In6GaPAs6 (No. 160)
functional: DFT-r2SCAN
ΔHf: -0.37 eV/atom

BaInAs (P3m1)
functional: SevenNet-0+D3(BJ) (machine-learned potential)
ΔHf: -0.73 eV/atom

HgGa2S4 (Aem2)
functional: DFT-PBEsol
ΔHf: -0.55 eV/atom

NaYNi4Si2 (No. 187)
functional: PET-OMat-S (machine-learned potential)
ΔHf: -0.44 eV/atom

YScGaN3 (P3m1)
functional: DFT-PBE
ΔHf: -1.13 eV/atom

10H-zinc sulfide (No. 186), starting from P63mc structure 1
functional: MACE-MPA-0 (machine-learned potential)
ΔHf: -0.82 eV/atom
experimental value: ZnS (phase not stated): formation enthalpy = -206 kJ/mol (298 K)

AuSn4 (Ccce)
functional: DFT (LDA)
ΔHf: -0.12 eV/atom
experimental value: AuSn4 (Aea2): formation enthalpy = -39.5 kJ/mol (solution calorimetry)

ordered AlP0.5As0.5 (No. 160)
functional: PBE+D4
ΔHf: -0.51 eV/atom

Cu2Zn3O5 (No. 44)
functional: DFT-PBE
ΔHf: -0.96 eV/atom

WReS4 (No. 187)
functional: DFT (LDA)
remark: doubtful: it includes the strain energy of another functional's geometry
ΔHf: -0.73 eV/atom

Sn3SiO8 (R-3)
functional: DFT-r2SCAN
ΔHf: -1.97 eV/atom

NaLiTa2O6 (Pmm2)
functional: MACE-MPA-0 (machine-learned potential)
ΔHf: -2.81 eV/atom